First-principles data

We ran r²SCAN on AgAu4In [C2/m] (uniaxial strain ∥ [001]: -1.6%) and found that its minimum optical phonon frequency ω_min at the Γ point (imaginary modes negative) is 40.84 cm⁻¹.

When GeP [R3m] (same cell size and shape as SiP) is calculated with HSE06+D3(BJ) (remark: doubtful), the theoretical E_g^dir is 2.624 eV. Measurements on unstrained GeP (C2/m) find a band gap of 0.9 eV.

When AgKO [P4/nmm] is calculated with LDA, the E_f is -0.64 eV per atom.

We ran r²SCAN on Hg5S4Te [I-4] and found that its E_f is -0.21 eV per atom.

When NbPt3S6Se2 [P3m1] is calculated with r2SCAN+D3(BJ), the DOS within ~0.4 eV of E_F is 0.205 states/eV per atom.

We ran HSE06 on Ga2Al2N3Sb [C2] (remark: without LO-TO splitting) and found that its ω_max(Γ) is 628 cm⁻¹.

When Ag4AuSn [C2] is calculated with PBEsol, the DOS within ~0.4 eV of E_F is 0.261 states/eV per atom.

We ran PBEsol on B-type O3Sc2 (uniaxial strain ∥ [001]: -1.5%) and found that its static k value is 24.1. Experiment gives unstrained O3Sc2 (bixbyite, Ia-3) a static permittivity of 14.

When CdMgS3Zn [Cm] is calculated with PBEsol, the static k value is 8.4.

When AlP [P4_2/mnm] ((100) in-plane biaxial strain of +3%) is calculated with PET-OMat-S+D3(BJ) (machine-learned potential), the elastic strain energy is 11.29 meV atom⁻¹ and the average in-plane stress (tensile positive) is 3.935 GPa.

We ran PET-OMAD-S (machine-learned potential) on CGeSnV [Cc] (at a pressure of 5 GPa) (remark: without LO-TO splitting) and found that its ω_max(Γ) is 582 cm⁻¹.

When Ga2AlAsSb2 [I-4m2] (-1% uniaxial strain along [110]) is calculated with PBEsol, the V/N is 21.2 A^3/atom.

We ran G0W0+BSE on B2CdGeO6 [R-3] and found that its refractive index n at 589 nm with electron-hole interaction is 1.854.

When Ge3Mo2Si [C2] is calculated with MACE-MPA-0 (machine-learned potential), the compression modulus is 180 GPa.

When Mn2GaC [C2/m] is calculated with LDA (remark: doubtful: it includes the strain energy of another functional's geometry), the E_f is -0.07 eV per atom.

When CdO3V [Cmcm] is calculated with r²SCAN, the minimum optical phonon frequency ω_min at the Γ point (imaginary modes negative) is 58.88 cm⁻¹.

We ran rev-vdW-DF2 on CdTe [P4_2/mnm] and found that its V/N is 38.0 A^3/atom. Measurements on CdTe (F-43m) find a volume of 34.01 Å³/atom (diffraction).

When Hf3SSe2Te3 [P3m1] (-4.5% biaxial strain in (0001), no Poisson relaxation) is calculated with MN12-SX, the theoretical band gap E_g is 0.00 eV.

We ran r²SCAN on GdNbO4 [I4_1/amd] and found that its V/N is 15.0 A^3/atom.

We ran MACE-MPA-0 (machine-learned potential) on Mg2PtGaO6 [R3] and found that its arithmetic mean of the Voigt and Reuss shear moduli is 59.62 GPa, its VRH-averaged elastic modulus E is 158.6 GPa, its C11 is 250.7 GPa, its C12 is 128.1 GPa, its C13 is 107.5 GPa and its C33 is 219.8 GPa.

We ran r2SCAN+D3(BJ) on S5SeTaV2 [P3m1] and found that its degree of spin polarisation around E_F is -30.27 % and its largest local spin magnetic moment μ_spin is 1.031 μ_B.

When Al3Ru4Ta [P4/mmm] is calculated with PET-OMat-S (machine-learned potential), the V/N is 14.2 A^3/atom.

When Cs2H4Pt [I4/mmm] is calculated with v2-sregTM, the theoretical band gap E_g is 2.39 eV.

When CdGeAsSb [Cc] (+2% biaxial strain in the (100) plane, other dimensions held) is calculated with PBEsol, the elastic strain energy is 8.411 meV atom⁻¹ and the average in-plane stress (tensile positive) is 2.317 GPa.